{"formula": "Sc3AlO6", "sg": "Cm", "xc": "PBEsol", "computed bandgap [eV]": 3.66}
{"formula": "Nb₃W₃C₂N₄", "sg": "Cm", "case": "+1.5% biaxial strain in the (001) plane", "xc": "r2SCAN", "computed bandgap [eV]": 0.00}
{"formula": "Pb₃ZnS₄", "sg": "R3̄m", "case": "at 2 GPa", "xc": "PBE+D3(BJ)", "remark": "doubtful: so small a gap may close between the k-points", "computed bandgap [eV]": 0.03}
{"formula": "Ba₂ZrSnO₆", "sg": "P4/mmm", "case": "P4/mmm order with 33% unlike pairs", "xc": "HSE06@PBE", "computed bandgap [eV]": 4.06, "experiment": "BaZr0.5Sn0.5O3 (alloy, Pm-3m): band gap = 4.2 eV (UV-vis diffuse reflectance at room temperature)"}